{"formula": "GeSi6C", "sg": "#160", "case": "substitutional phosphorus impurity at the germanium site (P_Ge), 1/4 substitution", "xc": "HSE06 hybrid DFT", "N(E) within ~0.4 eV of EF [states/eV per atom]": 0.092}
{"formula": "Y2Ni3ZnGe4", "sg": "P-4m2", "case": "Al substituting for Zn, 1 in 4", "xc": "DFT-LDA", "remark": "doubtful: it includes the strain energy of another functional's geometry", "energy of substitution [eV]": -0.24}
{"formula": "ordered Ta1.5Nb0.5Se1.5S1.5", "sg": "#6", "xc": "r2SCAN meta-GGA", "mean bond length at the Nb site for 6-fold coordination [Å]": 2.618, "mean bond length at the Ta site for 6-fold coordination [Å]": 2.592}
{"formula": "Cu3NiCo (11-20) surface", "sg": "#160", "case": "5.0 Å thin film", "xc": "r2SCAN meta-GGA", "N(E) within ~0.2 eV of EF [states/eV per atom]": 0.567, "spin polarization near the Fermi level [%]": -35.52, "maximum site-projected spin moment [μB]": 2.106}
{"formula": "Ba2WO3F4", "sg": "Cc", "case": "As substituting for O (site 3 of 3), 1 in 12", "xc": "r2SCAN meta-GGA", "cell spin magnetic moment [μB]": 1, "maximum site-projected spin moment [μB]": 0.447}
{"formula": "PtCo2", "case": "film with its surfaces parallel to the (001) planes, thickness t ≈ 11 Å", "xc": "r2SCAN meta-GGA", "work function [eV]": 4.89}
{"formula": "GaHg2CsSe4 (001) surface", "sg": "#23", "case": "13.7 Å thin film", "xc": "HSE06 hybrid DFT", "electron affinity (EA) [eV]": 3.61}
{"formula": "ordered Hf0.5Zr0.5Cu3", "sg": "#25", "case": "neutral copper vacancy (V_Cu) (site 4 of 4), 32-atom simulation cell", "xc": "HSEsol", "N(E) within ~0.4 eV of EF [states/eV per atom]": 0.413}
{"formula": "full-Heusler AlCo2Mn", "case": "substitutional copper impurity at the manganese site (Cu_Mn), 1/8 substitution", "xc": "DFT (PBEsol)", "N(E) within ~0.4 eV of EF [states/eV per atom]": 0.730, "spin polarization near the Fermi level [%]": 40.98, "cell spin magnetic moment [μB]": 30.36, "maximum site-projected spin moment [μB]": 2.681}
{"formula": "LaCrS3", "sg": "Pnma", "case": "(010) surface, 3.8 Å film", "xc": "r2SCAN meta-GGA", "total magnetic moment per atom [Bohr magnetons per atom]": 0.60}
{"formula": "Al4Cu2Rh", "sg": "#65", "case": "neutral aluminum vacancy (V_Al) (12-fold site), 42-atom simulation cell", "xc": "r2SCAN meta-GGA", "average outward displacement of the defect's nearest neighbors [Å]": -0.041, "largest displacement magnitude among host-lattice atoms [Å]": 0.095}
{"formula": "rock-salt PbSe", "case": "substitutional nickel impurity at the lead site (Ni_Pb), 1/16 substitution", "xc": "r2SCAN+rVV10", "remark": "doubtful: it includes the strain energy of another functional's geometry", "energy of substitution [eV]": 1.89}
{"formula": "ordered Hf0.6Ti0.4C", "sg": "#12", "xc": "r2SCAN meta-GGA", "unit cell dimension a [Å]": 5.549, "lattice parameter b [Å]": 16.00, "lattice parameter c [Å]": 3.204}
{"formula": "ordered K0.5Na0.5TlBr2", "sg": "#10", "case": "substitutional lead impurity at the thallium site (Pb_Tl) (site 1 of 2), 1/8 substitution", "xc": "DFT (PBEsol)", "energy of substitution [eV]": 1.55}
{"formula": "AgPdCa", "sg": "#74", "xc": "r2SCAN meta-GGA", "volume [Å3/atom]": 20.1}
{"formula": "PtV2Mn3C2", "sg": "#8", "xc": "AM05", "remark": "doubtful: it includes the strain energy of another functional's geometry", "ΔH_mix relative to V5PtC2 (Immm) and Mn5PtC2 (Immm) [meV per atom]": -78.17}
{"formula": "AlGa3NP3", "sg": "#156", "case": "neutral aluminum on the gallium site (Al_Ga) (next to 3 N and 1 P), 32-atom cell, chemical potentials of the pure elements", "xc": "DFT (PBEsol)", "defect formation enthalpy ΔHf [eV]": -1.06}
{"formula": "Al2PdPtZr2", "sg": "#187", "case": "neutral aluminum on the zirconium site (Al_Zr), 36-atom cell, chemical potentials of the pure elements", "xc": "DFT (PBEsol)", "remark": "doubtful", "defect formation enthalpy ΔHf [eV]": 0.76}
{"formula": "GeBiTe3", "sg": "#2", "case": "substitutional silicon impurity at the germanium site (Si_Ge), 1/6 substitution", "xc": "HSE06 hybrid DFT", "remark": "doubtful: it includes the strain energy of another functional's geometry", "energy of substitution [eV]": 0.35}
{"formula": "PdGeS3", "case": "substitutional iron impurity at the palladium site (Fe_Pd) in a sheet, 1/4 substitution", "xc": "DFT (PBEsol)", "remark": "doubtful: the cells may differ in a second way, such as a distortion that only some of them made, so their differences needn't come from the stated change", "thickness d from the bottommost to the topmost atom [Å]": 8.069, "change in the in-plane area per atom [%]": -1.641}
{"formula": "K3WS4", "sg": "I-43m", "xc": "DFT (PBEsol)", "remark": "without LO-TO splitting", "top zone-centre optical mode [1/cm]": 427}
{"formula": "Al4GaInSb6", "sg": "#6", "case": "substitutional mercury impurity at the indium site (Hg_In), 1/4 substitution", "xc": "r2SCAN meta-GGA", "remark": "doubtful", "energy of substitution [eV]": 1.02}
{"formula": "ReLiO3", "sg": "#161", "case": "neutral lithium on the rhenium site (Li_Re), 40-atom cell, chemical potentials of the pure elements", "xc": "OFR2", "remark": "doubtful: it includes the strain energy of another functional's geometry", "defect formation enthalpy ΔHf [eV]": -1.79}
{"formula": "Ga3ZnY4 (100) surface", "sg": "#44", "case": "6.0 Å thin film", "xc": "HSE06 hybrid DFT", "theoretical band gap [eV]": 0.00}
{"formula": "Al3Zr2", "sg": "#43", "xc": "optB86b-vdW", "N(E) within ~0.4 eV of EF [states/eV per atom]": 0.595}
{"formula": "AlAg4Au5", "sg": "#123", "xc": "DFT (PBEsol)", "N(E) within ~0.2 eV of EF [states/eV per atom]": 0.267, "Voigt–Reuss–Hill shear modulus [GPa]": 28.33, "isotropic Young's modulus in the Voigt–Reuss–Hill (VRH) scheme [GPa]": 79.76, "second-order elastic constant C11 [GPa]": 174.3, "second-order elastic constant C12 [GPa]": 119.5, "second-order elastic constant C13 [GPa]": 136.6}
{"formula": "Pt4ScCa2Si3", "sg": "#21", "case": "neutral calcium vacancy (V_Ca), 30-atom cell, chemical potentials of the pure elements", "xc": "r2SCAN meta-GGA", "remark": "doubtful: it includes the strain energy of another functional's geometry", "defect formation enthalpy ΔHf [eV]": 3.16}
{"formula": "Mg6S5Se (010) surface", "sg": "#12", "case": "5.5 Å thin film", "xc": "WC", "remark": "doubtful: it includes the strain energy of another functional's geometry", "surface energy γ [J/m²]": 1.19}
{"formula": "PtSnS2Te2", "sg": "#156", "case": "substitutional arsenic impurity at the sulfur site (As_S) (site 1 of 2), 1/8 substitution", "xc": "vdW-DF3-opt1", "remark": "doubtful: it includes the strain energy of another functional's geometry", "energy of substitution [eV]": 0.80}
{"formula": "Ta2MoCo8Ni", "sg": "P3m1", "xc": "r2SCAN+rVV10", "N(E) within ~0.4 eV of EF [states/eV per atom]": 1.074, "spin polarization near the Fermi level [%]": -21.97, "maximum site-projected spin moment [μB]": 1.786}
{"formula": "Bi2AgRuO6", "sg": "#146", "case": "neutral oxygen vacancy (V_O) (site 1 of 2), 30-atom cell, chemical potentials of the pure elements", "xc": "r2SCAN+D3(BJ)", "remark": "doubtful: it includes the strain energy of another functional's geometry", "defect formation enthalpy ΔHf [eV]": 3.06}
{"formula": "chalcopyrite SnZnP2", "case": "substitutional silicon impurity at the zinc site (Si_Zn), 1/8 substitution", "measured": "undoped SnZnP2 (chalcopyrite, I-42d): band gap 1.64 eV (photoelectrochemical measurement)", "xc": "HSE06 hybrid DFT", "theoretical largest gap near EF [eV]": 0.976, "theoretical gap between the highest occupied and lowest unoccupied levels [eV]": 0.000}